DFT results

When LaTaAsO (P4/nmm) is calculated with MACE-MPA-0 (machine-learned potential), the volume is 19.1 Å³ per atom.
When Ta2Se (P4/nmm) (-1.6% uniaxial strain along [110]) is calculated with HSE06+D3(BJ), the volume is 17.1 Å³ per atom. Experiment gives unstrained Ta2Se (P4/nmm) a volume of 18.67 Å³/atom (diffraction).
We ran r2SCAN+rVV10 on RuIr<sub>5</sub> (Cmmm) and found that its volume is 14.0 Å³ per atom.
We ran r2SCAN+D3(BJ) on IrSeF (R3m) and found that its volume is 17.1 Å³ per atom.
We ran DFT (r2SCAN) on Ca2PbSnO6 (P21/c) and found that its volume is 13.0 Å³ per atom.
We ran PET-OMAD-S (machine-learned potential) on CdSiN2 (I-42d) (-0.75% biaxial strain in the (001) plane) and found that its volume is 11.7 Å³ per atom.
We ran SevenNet-0 (machine-learned potential) on Gd<sub>3</sub>AlC (Pm-3m) (biaxial ε<sub>∥</sub> = -3.6%, (001) plane) and found that its volume is 22.9 Å³ per atom.
We ran DFT (PBEsol) on ZnGe (C2/m) and found that its volume is 19.1 Å³ per atom.
When ordered In<sub>0.625</sub>Al<sub>0.375</sub>Sb (Cm) is calculated with BEEF-vdW, the volume is 34.6 Å³ per atom.
When tungsten monophosphide (P6<sub>3</sub>/mmc) (atoms initially in the NiAs-type arrangement) is calculated with PET-OMAD-S (machine-learned potential), the volume is 14.3 Å³ per atom. Measurements on WP (Pnma) find a volume of 14.39 Å³/atom (diffraction).
We ran DFT (r2SCAN) on TiZn (P4/mmm) and found that its volume is 15.2 Å³ per atom.
We ran SevenNet-l3i5+D3(BJ) (machine-learned potential) on Be<sub>3</sub>Hg<sub>2</sub>ZnTe<sub>6</sub> (P3m1) and found that its volume is 27.2 Å³ per atom.